First-principles data

CdAgCuGeS2Te2 in C2, no. 5; HISS; conduction-band effective mass 0.15 m_e
LaPdSi in I41md; r2SCAN meta-GGA; formation enthalpy -0.99 eV/atom
LiTaO3 in Pm-3m; DFT (PBEsol); atomic volume 12.1 Å³ per atom [expt.: LiTaO3 (R3c): volume = 10.56 Å³/atom (diffraction)]
YCdNS in R-3m; rVV10 (remark: without LO-TO splitting); ω_max(Γ) 319 1/cm
CuRuP in F-43m, no. 216, at the lattice parameters of RuPdP; SOGGA; wavenumber of the lowest-lying optical phonon at the Brillouin zone centre (negative if imaginary) 198.2 1/cm
AgSnSb2 in Cmmm; HSE06 hybrid DFT (remark: doubtful); average DOS within approximately ±0.2 eV of the Fermi level 0.396 states/eV per atom
zinc-blende ZnS in F-43m, -1% uniaxial strain along [001]; r2SCAN+D4 (remark: without LO-TO splitting); ω_max(Γ) 280 1/cm [expt.: unstrained ZnS (F-43m): highest zone-centre phonon = 278 cm⁻¹ (at 16 K, by Raman scattering)]
Al2Cu2S2TeSe in P1, no. 1; WC (remark: doubtful: it includes the strain energy of another functional's geometry); E_mix (ref. CuAlSTe and CuAlSSe, both Cc) 9.192 meV per atom